HfC₁₂ (space group Fm-3m, No. 225), in the HfB₁₂ lattice
functional: r²SCAN
electronic density of states near the Fermi level (within about 0.4 eV): 0.391 states/eV per atom

Ti₃NiS₆ (space group R-3, No. 148), under uniaxial strain of -1.5% in the [1-100] direction
functional: r²SCAN
length of lattice vector a: 5.822 angstrom
unit cell dimension c: 16.99 angstrom
calculated density: 3.908 g/cm^3
⟨dNN⟩: 2.380 angstrom
minimum distance from Ni to its nearest neighbors: 2.360 angstrom
d_max from Ni to its first coordination shell: 2.391 angstrom
expt.: unstrained Ti3NiS6 (R-3): a = 5.88, c = 16.98 Å (diffraction)

TiWRu₂Si₄ (space group P2/m, No. 10)
functional: PBEsol
enthalpy of formation: -0.51 eV/atom

RuAgCo₂Al₄ (space group I4/mmm, No. 139)
functional: HSE12s
incompressibility: 182 GPa

Zn₂HgS₂Te (space group Cm, No. 8)
functional: HSE06
calculated E_gap: 1.45 eV

Mg₅HgS₄Se₂ (space group P3m1, No. 156)
functional: r²SCAN
photon energy at which the absorption coefficient reaches 10 μm⁻¹: 3.587 eV
reflectance (589 nm): 14.85 %
n(589 nm): 2.243
imaginary refractive index (589 nm): 0.141
n(193 nm): 2.692
imaginary refractive index (193 nm): 1.610

CeCoSi (space group P4/nmm, No. 129), under uniaxial strain of +1.5% in the [001] direction
functional: CHGNet 0.3.0 (machine-learned potential)
E_strained − E_unstrained: 0.535 meV per atom
uniaxial stress (+ tensile, − compressive): 0.606 GPa

MgLa2 (space group I4/mmm)
functional: PBEsol
C13: 26.99 GPa
C33: 33.91 GPa
C44: 26.93 GPa
ν (Hill average): 0.281
polycrystalline longitudinal elastic wave velocity vl: 3.131 km s⁻¹
polycrystalline transverse sound velocity: 1.727 km s⁻¹

SiSn (space group I-4, No. 82), biaxially strained by -1.6% in the (001) plane
functional: GW (G₀W₀@HSE06)
calculated E_gap: 0.82 eV

TiAg₂Pt (space group P4/mmm, No. 123)
functional: PBEsol+SOC
electronic density of states near the Fermi level (within about 0.2 eV): 1.072 states/eV per atom
largest atomic spin magnetic moment: 0.663 Bohr magnetons
largest single-atom μ_orb (magnitude): 0.023 Bohr magnetons

Al₂GeS (space group I-42d, No. 122), at 4 GPa
functional: r²SCAN
volume: 20.7 Å^3/atom

Ni₅Al₃ (space group P3m1, No. 156), FM ordering
functional: r²SCAN
electronic density of states near the Fermi level (within about 0.4 eV): 0.802 states/eV per atom
DOS spin polarization near EF: -44.79 %
largest atomic spin magnetic moment: 0.904 Bohr magnetons

AgAlO₂ (space group I-42d, No. 122)
functional: PBEsol
volume: 12.6 Å^3/atom
expt.: AgAlO2 (P63/mmc): volume = 11.09 Å³/atom (diffraction)

Zr₅Cu₃ (space group P4/mmm, No. 123), biaxially strained by +0.5% in the (001) plane
functional: PBEsol
electronic density of states near the Fermi level (within about 0.2 eV): 0.813 states/eV per atom
E_strained − E_unstrained: 0.415 meV per atom
mean in-plane stress (negative in compression): 0.586 GPa

Ge₃Si₃C₄ (space group Imm2, No. 44), +0.75% [010]/[100] shear strain
functional: r²SCAN
reflectance (589 nm): 18.64 %
n(589 nm): 2.457
imaginary refractive index (589 nm): 0.360
n(193 nm): 2.893
imaginary refractive index (193 nm): 2.650

Mo₄IrRhCu₂ (space group P4/mmm, No. 123), biaxially strained by -4.5% in the (001) plane
functional: PBEsol
calculated E_gap: 0.00 eV

TiIr2Ga (space group I4/mmm), -2% uniaxial strain along [001]
functional: HSE12s
volume: 14.0 Å^3/atom

VCu₇ (space group Fm-3m, No. 225)
functional: optB86b-vdW
magnetic moment: 0.36 μ_B/atom

MgIn₂S₄ (space group I422, No. 97), at 4 GPa
functional: TM
median of the energy distribution of optical transitions: 5.014 eV

NiIr₂Cu₅ (space group Pmmm, No. 47)
functional: PBEsol
volume: 12.1 Å^3/atom

AlB₃N₃P (space group Amm2, No. 38)
functional: PBEsol
volume: 8.5 Å^3/atom

fct CoPt, under uniaxial strain of +1% in the [001] direction
functional: PET-OMat-S (machine-learned potential)
volume: 13.5 Å^3/atom
expt.: unstrained CoPt (P4/mmm): volume = 13.34 Å³/atom (diffraction)

HoBi₂O₄I (space group P4/mmm, No. 123)
functional: PBEsol
largest atomic spin magnetic moment: 3.826 Bohr magnetons

NaCu₂SbS₄ (space group I-42m, No. 121)
functional: N12
remark: doubtful
hole effective mass (harmonic mean over directions): 0.472 m_e